Calculated properties

DFT-r2SCAN predicts that Ba₂LaSbO₆ (Fm3̄m) has a net moment of 0.0 μB/atom.
r2SCAN+rVV10 predicts that LiSr₂AuP₂ (P6̄m2) has a density of 5.40 g/cm³, an energy above competing phases of 55 meV/atom, a cohesive energy of 3.79 eV/atom and a states at Fermi level of 0.15 per eV per atom.
DFT-HSE06 predicts that dilithium sulfide (P6̄2m) has a volume of 14 Å³/atom. When Li2S (Fm-3m) is measured, the volume is 15.62 Å³/atom (diffraction).
r2SCAN+rVV10 gives LiNbN2 (Cm) a calculated least direct gap of 1.84 eV.
PBE0 gives sodium ferrite (Pna2₁) a largest atomic moment of 3.74 μB, a magnetisation of 0.00 T and a lead of parallel spins over the best other order of -282 meV per magnetic atom. Experimentally, NaFeO2 (Pna21) has an ordered moment of 4.2 μB (β, for Fe, 290 K). Experimentally, NaFeO2 (R-3m) has a saturation moment per atom of 1.25 μB (in a saturating field, pulsed-field magnetization to 25 T).
DFT-HSE06 gives lithium iron dioxide (I4̄2d) a calculated band gap of 4.7 eV.
DFT-r2SCAN gives LaOs₂Si₂ (I4/mmm) a bulk modulus of 139 GPa.
r2SCAN+rVV10 gives CsK₂Au₃Bi₂ (R3̄m) a shear modulus of 11.7 GPa and a Young's modulus of 30 GPa.
DFT-r2SCAN gives Li₇Rh (P6₃/mmc) an energy of formation of 0.0 eV/atom.
DFT-HSE06 predicts that IrSbSe (Pca2₁) has a calculated least direct gap of 1.99 eV.
DFT-r2SCAN predicts that CsMgNpSe₂S (Cmcm) has a density of 5.08 g/cm³ and a cohesive energy of 4.22 eV/atom.
r2SCANh predicts that Mg₂SiS₄ (Pna2₁) (spin-paired calculation) has a calculated band gap of 4.3 eV.
DFT-r2SCAN predicts that NiCrO(PO₄) (Pnma) has a calculated band gap of 1.9 eV.
DFT-r2SCAN predicts that CrReO₅ (P4/n) has an energy of formation of -1.8 eV/atom.
r2SCAN+U gives LiNi₂SbO₆ (R3) a density of 5.69 g/cm³ and an energy above competing phases of 36 meV/atom.
DFT-r2SCAN gives LaBe₂H₇ (C2/m) an energy of formation of -0.3 eV/atom.